With vdW-DF3-opt1, we obtain for CsCdCoH6 (P312) (at 3 GPa) (remark: doubtful) a directional harmonic mean hole mass ⟨1/mh*⟩⁻¹ of 8.305 m₀.
With vdW-DF-cx, we obtain for triclinic Au2 Cd1 Se1 Si1 Te3 (#1) (remark: doubtful) a directional harmonic mean hole mass ⟨1/mh*⟩⁻¹ of 0.813 m₀.
With r2SCAN+D3(BJ), we obtain for monoclinic Ag2 Cd1 S2 Se2 Si1 (#5) (under uniaxial strain of -0.8% in the [010] direction) a directional harmonic mean hole mass ⟨1/mh*⟩⁻¹ of 1.034 m₀.
With MVS, we obtain for monoclinic Ca5 P8 (#12) (+2% biaxial strain in (001), no Poisson relaxation) a directional harmonic mean hole mass ⟨1/mh*⟩⁻¹ of 0.772 m₀.
Calculations on Ba2BiPO2Te3 (Cm) with DFT-PBEsol yield a directional harmonic mean hole mass ⟨1/mh*⟩⁻¹ of 0.280 m₀.
Calculations on Ga2SeTe2 (Imm2) (+2.25% uniaxial strain along [100], other dimensions held) with DFT-r2SCAN yield a directional harmonic mean hole mass ⟨1/mh*⟩⁻¹ of 0.817 m₀, an energy difference ΔE with respect to the unstrained lattice of 3.204 meV/atom and a longitudinal stress in uniaxial tension (+) or compression (−) of 1.542 GPa.
Calculations on CuGe2O5 (P-1) with DFT-PBEsol (remark: doubtful: the gap is so narrow that the bands may be inverted) yield a directional harmonic mean hole mass ⟨1/mh*⟩⁻¹ of 2.358 m₀.
Calculations on Ba2SnTe3 (C2/c) (-0.75% biaxial strain in the (001) plane) with DFT-PBEsol (remark: doubtful: two programs disagree under PBEsol) yield a directional harmonic mean hole mass ⟨1/mh*⟩⁻¹ of 0.934 m₀.
With rVV10, we obtain for C3H12AlN (R3m) (at 1 GPa) (remark: doubtful: two programs disagree under rVV10) a directional harmonic mean hole mass ⟨1/mh*⟩⁻¹ of 2.939 m₀.
Calculations on calcite-type ferric borate with DFT-PBEsol yield a directional harmonic mean hole mass ⟨1/mh*⟩⁻¹ of 0.860 m₀ and a largest local magnetic moment (spin contribution) of 3.806 μ_B. In experiments on it, the ordered moment is 4.7 μB (for Fe, at 77 K).
With rev-vdW-DF2, we obtain for orthorhombic silicon monotelluride (#36) (remark: doubtful) a directional harmonic mean hole mass ⟨1/mh*⟩⁻¹ of 0.435 m₀.
With DFT-r2SCAN, we obtain for CaGa2Se2Te2 (Cccm) a directional harmonic mean hole mass ⟨1/mh*⟩⁻¹ of 0.544 m₀.
Calculations on CaB2Te4 (I4/m) with MS2 yield a directional harmonic mean hole mass ⟨1/mh*⟩⁻¹ of 0.574 m₀.
With HSE06+D3, we obtain for monoclinic Al1 Cl6 Y1 (#5) (+2% biaxial strain in (001), no Poisson relaxation) (remark: doubtful) a directional harmonic mean hole mass ⟨1/mh*⟩⁻¹ of 2.961 m₀.
Calculations on Fr3KBr4 (Cmmm) (-1.5% uniaxial strain along [010]) with DFT-HSE06 (remark: doubtful) yield a directional harmonic mean hole mass ⟨1/mh*⟩⁻¹ of 1.280 m₀.
With TASK, we obtain for orthorhombic Ba3 S1 Se2 (#71) a directional harmonic mean hole mass ⟨1/mh*⟩⁻¹ of 0.626 m₀.
Calculations on monoclinic In2 Mg1 Se2 Te2 (#5) (-3.6% biaxial strain in (001), no Poisson relaxation) with OFR2 yield a directional harmonic mean hole mass ⟨1/mh*⟩⁻¹ of 0.262 m₀.
Calculations on ZnTe (P6422) (-3.6% biaxial strain in the (11-20) plane) with HLE17 yield a directional harmonic mean hole mass ⟨1/mh*⟩⁻¹ of 0.181 m₀. Experimentally, unstrained ZnTe (zinc blende, F-43m) has a hole mass of 0.6 m_e (single value).
Calculations on rhombohedral Cr1 Cs1 Te2 (#160) (+1% biaxial strain in (0001), no Poisson relaxation) with DFT-PBEsol (remark: doubtful) yield a directional harmonic mean hole mass ⟨1/mh*⟩⁻¹ of 1.940 m₀.
With GLLB-SC, we obtain for C18H16N4O2 (P-1) (at 6 GPa) a directional harmonic mean hole mass ⟨1/mh*⟩⁻¹ of 2.869 m₀.
Calculations on hexagonal Bi1 F1 Te1 (#186) with GLLB-SC yield a directional harmonic mean hole mass ⟨1/mh*⟩⁻¹ of 0.444 m₀.
With TASK, we obtain for BeAu2F4 (I-42m) a directional harmonic mean hole mass ⟨1/mh*⟩⁻¹ of 1.423 m₀.
Calculations on monoclinic C₁₀H₈BrAs₃O₂ (#11) with r2SCAN+D3(BJ) yield a directional harmonic mean hole mass ⟨1/mh*⟩⁻¹ of 1.384 m₀.
Calculations on In2ScB2N5 (R3m) (on the lattice of In2GaB2N5) with MS0 (remark: doubtful) yield a directional harmonic mean hole mass ⟨1/mh*⟩⁻¹ of 0.628 m₀.
Calculations on monoclinic Cd1 I6 Mg2 (#12) with DFT (LDA) (remark: doubtful) yield a directional harmonic mean hole mass ⟨1/mh*⟩⁻¹ of 0.874 m₀.
With DFT-r2SCAN, we obtain for pyrite-type stannic oxide ([110]–[001] shear strain: +1.12%) (remark: doubtful) a directional harmonic mean hole mass ⟨1/mh*⟩⁻¹ of 2.189 m₀.
Calculations on rhombohedral Li2 O6 Si1 W1 (#146) with DFT-PBEsol (remark: doubtful: two programs disagree under PBEsol) yield a directional harmonic mean hole mass ⟨1/mh*⟩⁻¹ of 1.794 m₀.
Calculations on tetragonal ordered NaMgAs₀.₅P₀.₅ (#115) with PBEsol+D3 yield a directional harmonic mean hole mass ⟨1/mh*⟩⁻¹ of 0.287 m₀.
Calculations on monoclinic Al7 P6 Sb1 (#8) with TASK yield a directional harmonic mean hole mass ⟨1/mh*⟩⁻¹ of 0.366 m₀.
With DFT (LDA), we obtain for rhombohedral Cd1 Cl6 In2 Sr1 (#146) (remark: doubtful: it relaxed to a cell whose proportions differ from the given one's by over 8%) a directional harmonic mean hole mass ⟨1/mh*⟩⁻¹ of 2.934 m₀.
With DFT-r2SCAN, we obtain for monoclinic As1 Ir2 S2 Sb1 (#4) ([100]–[010] shear strain: +6.75%) a directional harmonic mean hole mass ⟨1/mh*⟩⁻¹ of 0.461 m₀, an energy difference ΔE with respect to the unstrained lattice of 22.25 meV/atom and a τ of 5.955 GPa.
With HSE06+D3(BJ), we obtain for monoclinic C₁₀H₈BrN₃O₂ (#11) ((001) plane strained biaxially by -1%) (remark: doubtful: the k-points may have missed a band edge, or a crossing of bands) a directional harmonic mean hole mass ⟨1/mh*⟩⁻¹ of 4.278 m₀.